{"compound": "orthorhombic As2 O5 Zr1", "space_group": "Cmc21", "method": "SevenNet-0 (machine-learned potential)", "shear modulus (Hill average) [GPa]": 13.93, "Young's modulus (Hill average) [GPa]": 35.74, "Poisson's ratio (Hill average)": 0.283, "longitudinal speed of sound in a polycrystal [km/s]": 3.309, "transverse speed of sound in a polycrystal [km/s]": 1.821, "elastic Debye temperature [K]": 240.5}
{"compound": "cotunnite-type CaF2", "method": "r²SCAN", "shear modulus (Hill average) [GPa]": 36.31, "Young's modulus (Hill average) [GPa]": 95.69, "Poisson's ratio (Hill average)": 0.318, "longitudinal speed of sound in a polycrystal [km/s]": 6.230, "transverse speed of sound in a polycrystal [km/s]": 3.219, "experiment": "CaF2 (Fm-3m): shear modulus 42.7 GPa (polycrystal, 298 K, Hill average computed from single-crystal elastic constants), Young's modulus 110 GPa; CaF2 (fluorite, Fm-3m): Poisson's ratio 0.284 (298 K, Hill average of single-crystal constants, pulse ultrasonic), longitudinal speed of sound 6.68 km/s (isotropic polycrystalline average), transverse speed of sound 3.62 km/s (isotropic polycrystalline average)"}
{"compound": "hexagonal Hf1 Pd2 Si1", "space_group": "P63/mmc", "method": "PET-MAD-S 1.6 (machine-learned potential)", "shear modulus (Hill average) [GPa]": 77.65, "Young's modulus (Hill average) [GPa]": 202.8, "elastic constant C11 [GPa]": 285.2, "elastic constant C12 [GPa]": 157.6, "elastic constant C13 [GPa]": 95.11, "elastic constant C33 [GPa]": 305.7}
{"compound": "monoclinic Al1 Ga1 In3 Sb5", "space_group": "Cm", "method": "PET-OMat-S+D3(BJ) (machine-learned potential)", "shear modulus (Hill average) [GPa]": 20.54, "Young's modulus (Hill average) [GPa]": 53.42, "Poisson's ratio (Hill average)": 0.301, "Vickers hardness (empirical estimate) [GPa]": 3.101, "longitudinal speed of sound in a polycrystal [km/s]": 3.663, "transverse speed of sound in a polycrystal [km/s]": 1.956}
{"compound": "In3B3As4Sb2", "space_group": "P3m1", "method": "PET-OMat-S (machine-learned potential)", "shear modulus (Hill average) [GPa]": 22.43, "Young's modulus (Hill average) [GPa]": 59.84, "elastic constant C11 [GPa]": 76.64, "elastic constant C12 [GPa]": 34.92, "elastic constant C13 [GPa]": 58.34, "elastic constant C33 [GPa]": 123.5}
{"compound": "tetragonal Au1 Ba2 Co1 N1", "space_group": "P4/mmm", "method": "PET-OMat-S (machine-learned potential)", "shear modulus (Hill average) [GPa]": 26.99, "Young's modulus (Hill average) [GPa]": 70.68, "elastic constant C11 [GPa]": 103.3, "elastic constant C12 [GPa]": 30.59, "elastic constant C13 [GPa]": 23.93, "elastic constant C33 [GPa]": 217.0}
{"compound": "orthorhombic ordered GeSe0.75Te0.25", "space_group": "Cmmm", "method": "SevenNet-l3i5 (machine-learned potential)", "shear modulus (Hill average) [GPa]": 33.25, "Young's modulus (Hill average) [GPa]": 82.55, "Poisson's ratio (Hill average)": 0.241, "longitudinal speed of sound in a polycrystal [km/s]": 4.143, "transverse speed of sound in a polycrystal [km/s]": 2.419, "elastic Debye temperature [K]": 277.2}
{"compound": "monoclinic Ge1 S1 Se1", "space_group": "Cc", "method": "PET-MAD-S 1.6 (machine-learned potential)", "shear modulus (Hill average) [GPa]": 15.37, "Young's modulus (Hill average) [GPa]": 37.75, "Poisson's ratio (Hill average)": 0.228, "longitudinal speed of sound in a polycrystal [km/s]": 3.354, "transverse speed of sound in a polycrystal [km/s]": 1.991, "elastic Debye temperature [K]": 221.0}
{"compound": "orthorhombic Au4 Ba1 Pt1", "space_group": "Cmmm", "method": "PET-OMat-S (machine-learned potential)", "shear modulus (Hill average) [GPa]": 31.40, "Young's modulus (Hill average) [GPa]": 84.48, "highest zone-centre vibration of the computed cell [cm⁻¹]": 160.6, "energy of mixing from BaPt5 and BaAu5 in the P6/mmm structure [meV/atom]": -28.96, "Poisson's ratio (Hill average)": 0.345, "longitudinal speed of sound in a polycrystal [km/s]": 3.077}
{"compound": "orthorhombic Al1 Ga5 Sb6", "space_group": "C222", "method": "PET-OMat-S (machine-learned potential)", "shear modulus (Hill average) [GPa]": 30.33, "Young's modulus (Hill average) [GPa]": 74.78, "Poisson's ratio (Hill average)": 0.233, "Vickers hardness (empirical estimate) [GPa]": 4.580, "longitudinal speed of sound in a polycrystal [km/s]": 4.135, "transverse speed of sound in a polycrystal [km/s]": 2.441}
{"compound": "rhombohedral Al3 In4 N7", "space_group": "R3m", "method": "PET-MAD-S 1.6 (machine-learned potential)", "shear modulus (Hill average) [GPa]": 74.41, "Young's modulus (Hill average) [GPa]": 193.8, "elastic constant C11 [GPa]": 276.8, "elastic constant C12 [GPa]": 105.4, "elastic constant C13 [GPa]": 88.32, "elastic constant C33 [GPa]": 357.3}
{"compound": "rutile SnO2", "space_group": "P42/mnm", "method": "GGA-PBEsol", "shear modulus (Hill average) [GPa]": 87.33, "Young's modulus (Hill average) [GPa]": 227.2, "highest zone-centre vibration of the computed cell [cm⁻¹]": 733.1, "Poisson's ratio (Hill average)": 0.301, "longitudinal speed of sound in a polycrystal [km/s]": 6.702, "transverse speed of sound in a polycrystal [km/s]": 3.576, "experiment": "shear modulus 101.7 GPa, Young's modulus 263 GPa (298 K), Poisson's ratio 0.291 (polycrystal, 293 K), longitudinal speed of sound 6.95 km/s (cassiterite), transverse speed of sound 3.84 km/s (rutile)"}